With HISS, we obtain for a (001)-oriented LiCaAs surface (Pnma) (11.8-Å-thick slab) a calculated lowest direct band-gap energy E_dir of 1.417 eV.
With rVV10, we obtain for a (110)-oriented CrRh4 surface (I4/m) (12.6-Å-thick slab) (remark: doubtful: it includes the strain energy of another functional's geometry) a surface energy γ of 2.8 J/m².
Calculations on HfZrSnS6 (R3) with rVV10 yield a B_0 of 36 GPa.
Calculations on a (100)-oriented Sc2NiIn2Sn4 surface (Cmmm) (6.3-Å-thick slab) with PET-MAD-S 1.6 (machine-learned potential) yield a surface energy γ of 1.0 J/m².
With r2SCAN+rVV10, we obtain for neutral antisite Co on the Al sublattice in Heusler HfCo2Al (32-atom supercell, referenced to the pure elements) an E_f of 2.0 eV.
With DFT-PBEsol, we obtain for a (110)-oriented GaAlBi2 surface (I-42d) (6.7-Å-thick slab) a surface energy γ of 0.4 J/m².
Calculations on La substituting for Y (9-fold site) in Y2I3 (C2/m) (1 in 12) with r2SCAN+D3(BJ)-ATM yield an energy of substitution of 0.0 eV.
With LDA (VWN), we obtain for a neutral Mo vacancy (site 2 of 3) in Mo3VS6Se2 (P3m1) (36 atoms per supercell) an electronic density of states near the Fermi level (within about 0.4 eV) of 0.429 states/eV per atom, a spin polarization near the Fermi level of -4.63 %, a net magnetic moment of the simulation cell (spin only) of 1.634 μB and a maximum site-projected spin moment of 0.498 μB.
With PET-MAD-S 1.6+D3(BJ) (machine-learned potential), we obtain for a sheet of Mg2BrI3 (Pm) (layer count 2) a cleavage energy of 0.2 J/m².
Calculations on Ir substituting for Co (next to 10 Co and 2 W) in WCo8 (I4/mmm) (1 in 24) with DFT-PBEsol yield an electronic density of states near the Fermi level (within about 0.4 eV) of 1.255 states/eV per atom, a spin polarization near the Fermi level of -42.62 %, a net magnetic moment of the simulation cell (spin only) of 26.25 μB and a maximum site-projected spin moment of 1.359 μB.
Calculations on the (11-20) surface of KNaGe2As2 (P3m1) (3.8 Å film) with DFT-r2SCAN yield an EA of 2.2 eV.
With WC, we obtain for a (110)-oriented BaY4In5 surface (P4/mmm) (8.0-Å-thick slab) an electronic density of states near the Fermi level (within about 0.2 eV) of 0.976 states/eV per atom.
Calculations on a Ge-on-O substitution (site 5 of 5) in β-V2O5 (substitution level 1/20) with GW (G0W0@r2SCAN) (remark: doubtful) yield a calculated largest spacing between adjacent energy levels near the Fermi level of 0.802 eV. When undoped V2O5 (Pmmn) is measured, the optical gap is 2.31 eV (powder, diffuse reflectance).
Calculations on a Zn-on-Co substitution in LaIrCoSi2 (I-4m2) (substitution level 1/5) with DFT-r2SCAN yield an electronic density of states near the Fermi level (within about 0.4 eV) of 0.507 states/eV per atom.
Calculations on ilmenite-type ZnGeO3 (R-3) with SevenNet-0 (machine-learned potential) yield a B_0 of 163 GPa.
Calculations on a Ru-on-Al substitution in chalcopyrite CuAlSe2 (substitution level 1/10) with r2SCAN+D3(BJ)-ATM yield a net magnetic moment of the simulation cell (spin only) of 1 μB and a maximum site-projected spin moment of 0.735 μB.
With rev-vdW-DF2, we obtain for neutral antisite Pb on the Se sublattice in PbSn2S2Se (P2_1) (24-atom supercell, referenced to the pure elements) (remark: doubtful: it includes the strain energy of another functional's geometry) an E_f of 2.9 eV.
With MS-B86bl, we obtain for Sr4In8O15N (Pm) a calculated largest spacing between adjacent energy levels near the Fermi level of 1.093 eV and a calculated E_LUMO − E_HOMO of 1.093 eV.
With DFT-PBEsol, we obtain for neutral antisite Fe on the Pt sublattice in FePtPdNi5 (P4/mmm) (32-atom supercell, referenced to the pure elements) an E_f of -0.1 eV.
Calculations on Sc4Rh2NiGa (R-3m) with DFT-HSE06 yield an electronic density of states near the Fermi level (within about 0.4 eV) of 0.436 states/eV per atom.
With PBEsol+DMFT, we obtain for Mn2Co4ZnIn (P4/mmm) a long-time d-shell moment in the paramagnet (maximum over sites) of 3.370 μB and a largest instantaneous d-electron local moment of 3.560 μB.
With DFT-r2SCAN, we obtain for Mg3Y3PtCuZn (P3) a lattice parameter a of 7.563 Å and a lattice parameter c of 3.955 Å.
Calculations on Ba2HfO4 (I4/mmm) with DFT-r2SCAN (remark: doubtful: two programs disagree under PBEsol) yield a cell volume per atom of 17 Å³ per atom.
Calculations on Co2Pt2NiRh2 (Pm) with DFT-r2SCAN yield a magnetic moment of 0.9 μB/atom.
Calculations on Mn2NiAl3 (P4/mmm) with WC yield an electronic density of states near the Fermi level (within about 0.2 eV) of 0.524 states/eV per atom, a spin polarization near the Fermi level of -20.11 % and a maximum site-projected spin moment of 2.536 μB.
Calculations on a sheet of 4H-AgI (layer count 3) with DFT-r2SCAN yield a hole conductivity effective mass (directional harmonic mean) of 0.535 m_0.
Calculations on TiAu2Zn2 (Cmcm) with DFT-PBEsol yield an electronic density of states near the Fermi level (within about 0.2 eV) of 0.399 states/eV per atom, a G_VRH of 37.11 GPa, a polycrystalline Young's modulus (Hill) of 102.5 GPa, a Voigt-Reuss-Hill Poisson ratio ν_VRH of 0.381, a longitudinal wave velocity of the polycrystalline aggregate of 3.965 km s⁻¹ and a transverse sound velocity v_t of the polycrystalline aggregate of 1.741 km s⁻¹.
With DFT-HSE06, we obtain for a (0001)-oriented MgPd6Ga8 surface (R-3) (10.3-Å-thick slab) an E_vac − E_F of 4.4 eV.
With GAM, we obtain for neutral antisite Ca on the Pd sublattice (site 3 of 3) in Ca6Pd5Ag (Cmmm) (36 atoms per supercell) an electronic density of states near the Fermi level (within about 0.4 eV) of 0.430 states/eV per atom.
Calculations on a sheet of CrAlSe3 (Cmc2_1) (number of layers: 1) with DFT-HSE06 yield an EA of 4.9 eV.
With DFT-HSE06, we obtain for a Cr-on-Si substitution (site 2 of 2) in Y2Si2O7 (P2_1/m) (substitution level 1/8) a calculated largest spacing between adjacent energy levels near the Fermi level of 4.223 eV, a calculated E_LUMO − E_HOMO of 4.223 eV and a net magnetic moment of the simulation cell (spin only) of 2 μB.
Calculations on a (0001) film of Fe2Co3 (around 8 Å thick, {111} surface in the parent cubic setting) with DFT-HSE06 yield a maximum site-projected spin moment of 3.248 μB.